Calculated properties

crystal	symmetry	theory	shear modulus μ [GPa]	Young's modulus E [GPa]	experimental value
K2Gd4MgHf2O12	C2/c, no. 15	r2SCAN meta-GGA	52	133	-
Li4Ca3Si2N6	C2/m	r2SCAN meta-GGA	78	188	-
Ti2Al2N	R-3m, no. 166	r2SCAN meta-GGA	77.5	197	-
W6OBr3Cl7	R32, no. 155	r²SCAN+rVV10	12	29	-
Ti(NO3)4	P21/c	r²SCAN+rVV10	7	19	-
TaAlSi	Fdd2, no. 43	r²SCAN+rVV10	106	263	-
zirconium(IV) oxide	Pbca, no. 61	r2SCAN meta-GGA	70	186	ZrO2 (monoclinic, P21/c): shear modulus 97 GPa (polycrystal, extrapolated to zero porosity); ZrO2 (phase not stated): Young's modulus 190 GPa (298 K)
Bi2ScO4I	P4/mmm, no. 123	r²SCAN+rVV10	44	111	-
Mg2TiO3	P-6m2, no. 187	r2SCAN meta-GGA	146	349	-
Cs3Mo2O8	C2/c, no. 15	r²SCAN+U	11	28	-
Ba2BeSiO2N2	Cmc2_1, no. 36	r²SCAN+rVV10	44	116	-
MgAl6As4Se4	F-43m, no. 216	r²SCAN+rVV10	32	81	-
Ga12BiAs11	P3m1, no. 156	r2SCAN meta-GGA	45	111	-
CdZnSn2N4	Pmn2_1, no. 31	r2SCAN meta-GGA	59	157	-
La2Al2B9	I4/mmm, no. 139	r2SCAN meta-GGA	99	241	-
Ru3OsSi4	Im-3m, no. 229	r2SCAN meta-GGA	128	335	-
Sc6GeS5	C2/m, no. 12	r2SCAN meta-GGA	62	154	-
LaZr2CN2	P-3m1	r2SCAN meta-GGA	135	332	-
K2Hf(AsO4)2	P-3, no. 147	r2SCAN meta-GGA	23	57	-
GaIrV2O8	Pnnm, no. 58	r²SCAN+U	59	150	-
La3Cu2Sb4	I-42d, no. 122	r2SCAN meta-GGA	34	88	-
CuIn2AsS2	I-4m2, no. 119	r2SCAN meta-GGA	27	70	-
CsCaSb	P4/nmm, no. 129	r²SCAN+rVV10	9	24	-
Cs2LiAlAs2	Pmmn, no. 59	r²SCAN+rVV10	18	44	-
Y4Ir5	P63/mmc	r2SCAN meta-GGA	43	116	-
Ni3Ge3V2O12	I2_12_12_1, no. 24	r²SCAN+U	79	208	-
NaNi6In13	I-4m2, no. 119	r2SCAN meta-GGA	35	93	-
Y5TaWO12	P-1, no. 2	r2SCAN meta-GGA	76	198	-
molybdenum hemicarbide	Pbcn, no. 60	r2SCAN meta-GGA	156	400	shear modulus 139 GPa (ultrasonic pulse-echo), Young's modulus 351 GPa (ultrasonic pulse-echo)
Nb8W7Si3B6	I4/mcm	r2SCAN meta-GGA	179	440	-
δ-YPS	Pnma, no. 62	r2SCAN meta-GGA	67	169	Y2Si2O7 (C2/m): shear modulus 65 GPa, Young's modulus 170 GPa
CsMo2O6	Cmmm	r2SCAN meta-GGA	54	137	-